{"compound": "tetragonal LiGdW2O8", "space_group": "I-4", "method": "r2SCAN+U", "formation energy from the elements [eV atom⁻¹]": -2.65}
{"compound": "yttrium hydride YH3", "space_group": "Pm-3m", "experiment": "YH3 (P-3c1): volume = 9.57 Å³/atom (diffraction)", "method": "r2SCAN", "volume per atom [Å³/atom]": 19.1}
{"compound": "palladium gold phosphide Pd2Au7P", "space_group": "Cmcm", "method": "r2SCAN", "calculated energy gap [eV]": 0.00}
{"compound": "HP-Bi2O3", "experiment": "Bi2O3 (P21/c): cohesive energy = 3.61 eV per atom (heats of formation); Bi2O3 (α (bismite), P21/c): density = 9.371 g/cm³ (X-ray)", "method": "PBE", "mass density [g/cm³]": 9.17, "cohesion energy [eV atom⁻¹]": 4.03}
{"compound": "chromium tungsten chloride CrWCl6", "space_group": "P2/m", "method": "r2SCAN+U+rVV10", "volume per atom [Å³/atom]": 23.4}
{"compound": "BiCdSe2I", "space_group": "C2/m", "experiment": "volume = 29.18 Å³/atom (293 K, diffraction)", "method": "optB86b-vdW", "volume per atom [Å³/atom]": 29.2}
{"compound": "magnesium cadmium sulfide MgCdS2", "space_group": "Pmc21", "method": "HSEsol", "magnetic moment per atom [μB per atom]": 0.00}
{"compound": "SrSbAs", "space_group": "Cmcm", "method": "r2SCAN+rVV10", "mass density [g/cm³]": 5.53, "decomposition energy ΔE_d (compound minus competing phases) [meV per atom]": 5, "cohesion energy [eV atom⁻¹]": 3.48, "electronic density of states at the Fermi level N(E_F) [per eV per atom]": 0.31}
{"compound": "magnesium nickel oxide Mg4Ni3O8", "space_group": "I4/mmm", "method": "r2SCAN", "formation energy from the elements [eV atom⁻¹]": -2.14}
{"compound": "sodium europium indium sulfide NaEu2InS4", "space_group": "I-42m", "method": "r2SCAN+rVV10", "remark": "the magnetic order is undecided", "highest magnetic moment on any atom [μB]": 6.85, "volume magnetization μ_0M [T]": 0.92, "abs((N_↑ − N_↓)/(N_↑ + N_↓)) at E_F [%]": 100, "energy of the lowest non-ferromagnetic order relative to the ferromagnetic state [meV per magnetic atom]": 3}
{"compound": "Dy5Ge3As", "space_group": "P63/mcm", "method": "PBE", "mass density [g/cm³]": 8.41, "decomposition energy ΔE_d (compound minus competing phases) [meV per atom]": 94, "electronic density of states at the Fermi level N(E_F) [per eV per atom]": 0.29}
{"compound": "Ti-Cu-Sn compound TiCuSn", "space_group": "P63mc", "method": "r2SCAN", "incompressibility [GPa]": 108}
{"compound": "sodium niobium oxide NaNbO3", "space_group": "Fd-3m", "experiment": "NaNbO3 (orthorhombic, Pbcm): density = 4.55 g/cm³", "method": "r2SCAN", "mass density [g/cm³]": 3.86, "decomposition energy ΔE_d (compound minus competing phases) [meV per atom]": 118, "cohesion energy [eV atom⁻¹]": 5.83}
{"compound": "potassium magnesium hydride K2MgH4", "space_group": "I4/mmm", "method": "r2SCANh", "formation energy from the elements [eV atom⁻¹]": -0.36}
{"compound": "calcium indium phosphide CaIn2P2", "space_group": "P63/mmc", "method": "r2SCAN+rVV10", "shear modulus μ [GPa]": 40, "E-modulus [GPa]": 99}
{"compound": "titanium iron arsenide TiFeAs", "space_group": "Pnma", "method": "PBE", "highest magnetic moment on any atom [μB]": 0.50, "volume magnetization μ_0M [T]": 0.00, "abs((N_↑ − N_↓)/(N_↑ + N_↓)) at E_F [%]": 0.0, "energy of the lowest non-ferromagnetic order relative to the ferromagnetic state [meV per magnetic atom]": -3}
{"compound": "Ti4GeSiC2", "space_group": "P-6m2", "method": "r2SCAN", "volume per atom [Å³/atom]": 13.1}
{"compound": "CaCO3", "space_group": "P21", "experiment": "CaCO3 (R-3c): volume = 12.22 Å³/atom (diffraction)", "method": "r2SCAN", "volume per atom [Å³/atom]": 11.9}
{"compound": "Ag2PbGeSe4", "space_group": "I222", "method": "HSE06", "calculated energy gap [eV]": 0.69}
{"compound": "cesium sodium gold arsenide CsNa2Au3As2", "space_group": "R-3m", "method": "r2SCAN+rVV10", "mass density [g/cm³]": 7.62, "cohesion energy [eV atom⁻¹]": 3.06}
{"compound": "rubidium iron chloride RbFe2Cl6", "space_group": "Fm-3m", "method": "r2SCAN+U+rVV10", "highest magnetic moment on any atom [μB]": 4.01, "volume magnetization μ_0M [T]": 0.05, "energy of the lowest non-ferromagnetic order relative to the ferromagnetic state [meV per magnetic atom]": -159}
{"compound": "bismuth bromide BiBr", "space_group": "C2/m", "method": "HSE06", "calculated energy gap [eV]": 1.12}
{"compound": "magnesium tantalum nitride Mg2TaN3", "space_group": "Cc", "method": "PBE", "mass density [g/cm³]": 7.08, "decomposition energy ΔE_d (compound minus competing phases) [meV per atom]": 18, "cohesion energy [eV atom⁻¹]": 5.57}
{"compound": "lithium bismuth sulfide Li5BiS4", "space_group": "R-3m", "method": "r2SCAN+D4", "formation energy from the elements [eV atom⁻¹]": -1.24}